Calculated properties

Cu2SnSe2S (Cc) was studied in r2SCAN, where its formation energy from the elements equals -0.36 eV per atom.
Within r²SCAN, with independent particles, Sc3Pd5 (Cmcm) is found to have a k (film, λ = 193 nm) of 2.13, a refractive index n of the film at 193 nm of 1.00 and a film thickness required to reach an optical density of 3 at 193 nm of 53 nm.
Within r2SCAN, La2HfO5 (Pnma) is found to have a lattice thermal conductivity along the most conductive direction at 300 K (BTE, r2SCAN) of 8.69 W/(m K).
Within r²SCAN+rVV10, SrCaTi2O6 (Cmcm) is found to have a mass density of 4.62 g/cm3, an E_hull (compound itself excluded from the hull) of 15 meV per atom and a cohesive energy of 6.61 eV per atom.
The (121) surface plane of orthorhombic SmCrO3 was studied in r²SCAN+U, where its surface energy per unit area equals 1.66 J m⁻².
Within r2SCAN, MnCoSn4 (I4/m) is found to have a site magnetic moment (max.) of 3.88 μ_B, a μ_0M of 0.10 T, an abs(P(E_F)) of 74 % and an E(lowest non-FM order) − E(FM) of -39 meV per magnetic atom.
Within HSE06, Al2TeS2 (I41md) is found to have a calculated direct band gap of 3.63 eV.
FeSi-type ReSi was studied in G0W0@r²SCAN, where its hot-electron lifetime at 2 eV (G0W0) equals 7.2 fs, its G0W0 electron inelastic mean free path at 2 eV equals 1.5 nm, its G0W0 electron inelastic mean free path at 5 eV equals 1.0 nm, its hot-hole lifetime at 2 eV (G0W0) equals 4.6 fs and its hole λ_inel (2 eV, G₀W₀) equals 1.5 nm.
Within an independent-particle absorption spectrum (r²SCAN+rVV10, shifted to G0W0's gap), antiperovskite Mg3SbN (remark: by direct transitions alone, 0.11 eV above the indirect gap) is found to have a photon energy at α = 1 × 10⁴ cm⁻¹ of 1.87 eV.
half-Heusler ZrCoSb was studied in r2SCAN, where its G equals 86 GPa and its E equals 216 GPa. Experiment gives it a Young's modulus of 201 GPa.
MgZr2Ga2 (P4/mbm) was studied in r²SCAN with the coupling to phonons, where its γ (r2SCAN, with SOC correction if any) equals 5.11 mJ/(mol K²).
V2InC (P63/mmc) was studied in r²SCAN with the coupling to phonons, where its γ (r2SCAN, with SOC correction if any) equals 7.38 mJ/(mol K²).
Ta5W4 (I4/mmm) was studied in r2SCAN, where its atomic volume equals 17.0 Å^3/atom.
Within r2SCAN, NdNiRu (Imma) is found to have a G of 41 GPa and an E of 111 GPa.
Within r2SCAN, the (012) surface of BaRhIn3Sn (Pmma) is found to have a surface energy per unit area of 0.61 J m⁻².
Lu4Al2O9 (P21/c) was studied in r²SCAN, without spin-orbit coupling, over all directions, where its electron effective mass equals 0.43 m0.
Within G0W0@r²SCAN, ordered RhIn0.75Ga0.25 (Im-3m) is found to have a hot-electron lifetime at 2 eV (G0W0) of 7.1 fs, a G0W0 electron inelastic mean free path at 2 eV of 7.6 nm, a G0W0 electron inelastic mean free path at 5 eV of 2.89 nm, a hot-hole lifetime at 2 eV (G0W0) of 6.2 fs and a hole λ_inel (2 eV, G₀W₀) of 1.8 nm.
Within PBEsol, the (10-10) surface plane of V2AlN (P63/mmc) is found to have a surface energy per unit area of 2.02 J m⁻².
Within r2SCAN, CuInW2O8 (C2/c) is found to have a magnetization M of 0.00 μB per atom.
rock-salt NaBr (Fm-3m) was studied in r²SCAN+rVV10, where its formation energy from the elements equals -1.80 eV per atom. In experiments on it, the formation enthalpy is -361 kJ/mol, or -1.87 eV/atom (cubic, 298 K).
Sr3P4 (Fdd2) was studied in r2SCAN, where its magnetization M equals 0.00 μB per atom.
Nd2O2(O2) (C2/m) was studied in r²SCAN+rVV10, where its mass density equals 6.75 g/cm3 and its E_hull (compound itself excluded from the hull) equals -69 meV per atom.
Within r²SCAN+rVV10, high-pressure orthorhombic FeP4 is found to have a formation energy from the elements of -0.35 eV per atom.
Mg5Te4S (I-4) (temperature: 300) was studied in r²SCAN+rVV10, where its lattice contribution to the c-axis thermal conductivity at 300 K from Boltzmann transport theory at the r2SCAN level equals 7.03 W/(m K).
Within HSE06, YbS2 (Fddd) is found to have a calculated E_gap of 0.00 eV.
Within Boltzmann equation in PET-OMat, on a structure that the potential relaxed and DFT didn't, Y2O3 (Ia-3) (temperature: 300) is found to have a MLIP-BTE ⟨κ_lat⟩ at 300 K of 11.23 W/(m K), a highest principal lattice thermal conductivity at 300 K from the Peierls–Boltzmann equation with a machine-learned force field of 11.23 W/(m K), a smallest principal value of the MLIP-based BTE lattice thermal conductivity tensor at 300 K of 11.23 W/(m K), a MLIP-based Boltzmann-transport lattice thermal conductivity anisotropy (highest/lowest direction) at 300 K of 1.00, an isotropic average of κ_l at 300 K in the absence of isotopic disorder (MLFF-based Boltzmann transport calculation) of 11.23 W/(m K) and a mean frequency-normalised phonon linewidth at 300 K from MLIP-based Boltzmann transport of 1.60 %. In the lab, Y2O3 (Ia-3) shows a thermal conductivity of 13.5 W/(m K) (cubic, single crystal, 300 K).
Cd2ZnTe3 (Cc) was studied in G0W0@r²SCAN (with r²SCAN's spin-orbit coupling added), where its calculated lowest direct G₀W₀ quasiparticle gap including SOC equals 1.74 eV and its calculated difference between the direct and fundamental band gaps (G0W0+SOC) equals 0.00 eV.
Within r2SCAN, ZnCr2Te4 (Fd-3m) is found to have a formation energy from the elements of -0.49 eV per atom.
Within r²SCAN+rVV10, CuIn5Te8 (P-4) is found to have a G of 16 GPa and an E of 42 GPa.
Cd2Sn2AsP3 (C2) was studied in phonons at Γ and the response to a field (r²SCAN+rVV10), where its low-frequency dielectric constant used as input to AMSET equals 14.0 and its effective phonon energy for polar optical scattering equals 35 meV.
Within r2SCAN, AgAlGeSe4 (I-4) is found to have a lattice thermal conductivity along the most conductive direction at 300 K (BTE, r2SCAN) of 2.04 W/(m K).
ZrTaNi6 (P-6m2) was studied in r2SCAN, where its mass density equals 10.48 g/cm3, its E_hull (compound itself excluded from the hull) equals 11 meV per atom, its cohesive energy equals 5.58 eV per atom and its total DOS at the Fermi energy equals 0.41 per eV per atom.